Simulation summary

HISS+SOC gives YScCu2O2Se2 [P4mm, no. 99] a theoretical maximum gap around the Fermi energy of 2.439 eV and a theoretical HOMO-LUMO gap of 2.439 eV.
DD-RSH-CAM gives BaO6Br2 [C2/c] a theoretical maximum gap around the Fermi energy of 8.335 eV and a theoretical HOMO-LUMO gap of 8.335 eV.
PBEsol+D3(BJ) gives CsPb2F5 [I4/mmm, no. 139] a theoretical maximum gap around the Fermi energy of 3.679 eV and a theoretical HOMO-LUMO gap of 3.679 eV.
LDA gives a substitutional Hg impurity at the Al site (Hg_Al) (site 2 of 2) in Sc2GaAl2N5 [R3m, no. 160] (1 in 8) a theoretical maximum gap around the Fermi energy of 0.769 eV and a theoretical HOMO-LUMO gap of 0.000 eV.
PBEsol gives a neutral Ga-on-Al antisite in a sheet of GaAlS3 (20-atom cell) a theoretical maximum gap around the Fermi energy of 2.288 eV and a theoretical HOMO-LUMO gap of 2.288 eV.
HSE06 gives Al5P2AsSb2 [Imm2] a theoretical maximum gap around the Fermi energy of 1.318 eV and a theoretical HOMO-LUMO gap of 1.318 eV.
In the lab, InAs (F-43m) shows a band gap of 0.36 eV. HSE06 gives InAs a theoretical maximum gap around the Fermi energy of 0.478 eV and a theoretical HOMO-LUMO gap of 0.478 eV.
r2SCAN predicts that a substitutional Al impurity at the Cd site (Al_Cd) (site 1 of 8) in Cd4S3Se [R3m, no. 160] (1 in 24) (remark: doubtful: the cell, or its vacuum, may be too small for this result) has a theoretical maximum gap around the Fermi energy of 0.877 eV.
revPBE0 gives Rb substituting for Cs (site 2 of 2) in CsFeF4 [P4/nmm] (1 in 4) (remark: not the ground state) a theoretical maximum gap around the Fermi energy of 4.522 eV, a theoretical HOMO-LUMO gap of 4.522 eV, a cell spin magnetic moment of 20 μB and a maximum spin magnetic moment on a single atom of 4.380 μB.
DD-r2SCANH predicts that a neutral O vacancy (next to 1 Ge and 2 Hf) in Hf2SnGeO8 [C2/m] (36-atom cell) has a theoretical maximum gap around the Fermi energy of 3.800 eV and a theoretical HOMO-LUMO gap of 3.800 eV.
r2SCAN gives a neutral Fe-on-S antisite (Fe_S) in alpha-FeSO4 (36-atom cell) a theoretical maximum gap around the Fermi energy of 0.500 eV and a theoretical HOMO-LUMO gap of 0.031 eV.
M06-SX predicts that a substitutional Pb impurity at the Sn site (Pb_Sn) in KSn2I5 [Fmmm, no. 69] (1 in 8) (remark: doubtful: the cells may differ in a second way, such as a distortion that only some of them made, so their differences needn't come from the stated change) has a theoretical maximum gap around the Fermi energy of 2.686 eV and a theoretical HOMO-LUMO gap of 2.686 eV.
When Pb3O4 (red lead, P42/mbc) is measured, the band gap is 2.25 eV. HISS gives Pb3O4 [Pbam] a theoretical maximum gap around the Fermi energy of 2.443 eV and a theoretical HOMO-LUMO gap of 2.443 eV.
r2SCAN0 gives In4Ga2AlAs7 [Cm, no. 8] a theoretical maximum gap around the Fermi energy of 1.431 eV and a theoretical HOMO-LUMO gap of 1.431 eV.
HSE06 gives the neutral S vacancy (V_S) (site 5 of 5) in Zn6S5Se [Pm, no. 6] (24-atom cell) a theoretical maximum gap around the Fermi energy of 2.267 eV and a theoretical HOMO-LUMO gap of 2.267 eV.
r2SCAN gives a substitutional Mg impurity at the Ag site (Mg_Ag) in KAgSiF6 [P312, no. 149] (1 in 6) a theoretical maximum gap around the Fermi energy of 2.027 eV and a theoretical HOMO-LUMO gap of 0.798 eV.
Experiment gives CuCNS (R3m) a band gap of 3.6 eV (beta, hexagonal (rhombohedral), powder, UV-visible absorption). HSE06 predicts that beta-CuCNS [R3m, no. 160] has a theoretical maximum gap around the Fermi energy of 3.557 eV and a theoretical HOMO-LUMO gap of 3.557 eV.
vdW-DF3-opt2 predicts that a neutral S-on-Te antisite in Mo2SSe2Te [R3m] (24-atom cell) has a theoretical maximum gap around the Fermi energy of 0.469 eV and a theoretical HOMO-LUMO gap of 0.469 eV.
Measurements on undoped MgTe (β, wurtzite, P63mc) find a band gap of 3.49 eV (direct). DD-PBE0 gives a substitutional Se impurity at the Mg site (Se_Mg) in wurtzite MgTe (1 in 18) a theoretical maximum gap around the Fermi energy of 2.372 eV and a theoretical HOMO-LUMO gap of 2.372 eV.
LDA gives a substitutional Hg impurity at the Zn site (Hg_Zn) (site 3 of 5) in Cd3Zn5S5Se3 [Pm, no. 6] (1 in 10) a theoretical maximum gap around the Fermi energy of 0.672 eV and a theoretical HOMO-LUMO gap of 0.672 eV.
Experimentally, undoped SrAg2GeS4 (tetragonal Ag2BaGeS4 type, I-42m) has a band gap of 1.73 eV (powder, diffuse reflectance). PBEsol gives a substitutional Cu impurity at the Ag site (Cu_Ag) in SrAg2GeS4 [I222, no. 23] (1 in 8) a theoretical maximum gap around the Fermi energy of 0.362 eV and a theoretical HOMO-LUMO gap of 0.362 eV.
In the lab, MnO2 (rutile, P42/mnm) shows an ordered moment of 2.34 μB (for Mn, neutron scattering). In the lab, MnO2 (β, P42/mnm) shows a band gap of 0.26 eV. HSE06 predicts that λ-MnO2 (remark: not the ground state) has a theoretical maximum gap around the Fermi energy of 3.043 eV, a theoretical HOMO-LUMO gap of 3.043 eV and a maximum spin magnetic moment on a single atom of 3.039 μB.
DSH predicts that a neutral Zr-on-Ti antisite in ZrTiPt2Si2 [P-4m2] (48-atom cell) has a theoretical maximum gap around the Fermi energy of 1.558 eV and a theoretical HOMO-LUMO gap of 1.558 eV.
When undoped In2O3 (corundum type, R-3c) is measured, the band gap is 3.0 eV (approximate). HSE12 predicts that a substitutional Pd impurity at the In site (Pd_In) in corundum-type In2O3 (1 in 12) has a theoretical maximum gap around the Fermi energy of 2.069 eV, a theoretical HOMO-LUMO gap of 0.000 eV, a cell spin magnetic moment of 1 μB and a maximum spin magnetic moment on a single atom of 0.783 μB.